First-principles data

HSE06 run on Mg0.625Zn0.375GeO3 (R-3, No. 148), statistically disordered mixed crystal finished: computed band gap = 5.20 eV
r2SCAN+rVV10 run on rhombohedral sodium hexachlorozirconate(IV) (R-3, No. 148) finished: computed band gap = 4.01 eV
r2SCAN+rVV10 run on alpha-technetium(III) chloride finished: computed band gap = 0.97 eV
HSE06 run on LiTa0.125Nb0.875O3 (R3c, No. 161), statistically disordered mixed crystal finished: computed band gap = 5.04 eV
HSE06 run on Al4C2.875Si0.125 (R-3m, No. 166), statistically disordered mixed crystal finished: computed band gap = 1.48 eV
HSE06 run on ZrTe1.481S0.519 (P-3m1), random alloy finished: computed band gap = 0.17 eV
HSE06 run on Cu0.65Ag0.35GaTe2 (I-42d), random alloy finished: computed band gap = 1.29 eV
HSE06 run on AgIn0.733Al0.267O2 (R-3m), random alloy finished: computed band gap = 1.88 eV
r2SCAN+rVV10 run on monoclinic Ba6SSe5 (C2/m, No. 12) finished: computed band gap = 2.32 eV
r2SCAN+rVV10 run on TiSe3 (P21/m) finished: computed band gap = 0.18 eV
r2SCAN run on CoP (Pnma) finished: computed band gap = 0.00 eV
r2SCAN run on monoclinic InO6Sr2Ta (C2/m, No. 12) finished: computed band gap = 4.68 eV [measured: InO6Sr2Ta (P21/c): band gap = 3.84 eV (powder, diffuse reflectance)]
HSE06 run on Ag0.067Sr0.933O (Fm-3m, No. 225), statistically disordered mixed crystal finished: computed band gap = 1.17 eV
r2SCAN run on hexagonal La2O9Si3 (P63/m, No. 176) finished: computed band gap = 4.90 eV
HSE06 run on Zn0.125Ge0.875Se (Pnma, No. 62), statistically disordered mixed crystal finished: computed band gap = 1.68 eV
r2SCAN+rVV10 run on rhombohedral BrPaSi (R-3m, No. 166) finished: computed band gap = 0.00 eV
HSE06 run on Zn0.75Cu0.25WO4 (P2/c), random alloy finished: computed band gap = 3.44 eV
HSE06 run on Sc3.875Al0.125C3 (I-43d), random alloy finished: computed band gap = 1.08 eV
HSE06 run on Al0.733V0.267Sb (F-43m), random alloy finished: computed band gap = 0.91 eV
r2SCAN+rVV10 run on monoclinic C6H5Ag2BrO5S (P21/c, No. 14) finished: computed band gap = 2.76 eV
HSE06 run on Ca0.667Ni0.333Nb2O6 (Pbcn, No. 60), statistically disordered mixed crystal finished: computed band gap = 4.70 eV
HSE06 run on In2V0.375Ti0.625O5 (Pna21, No. 33), statistically disordered mixed crystal finished: computed band gap = 2.21 eV
HSE06 run on GdFe0.75V0.25O3 (Pnma, No. 62), statistically disordered mixed crystal finished: computed band gap = 2.29 eV
HSE06 run on Gd0.625Y0.375AlO3 (Pnma), random alloy finished: computed band gap = 7.00 eV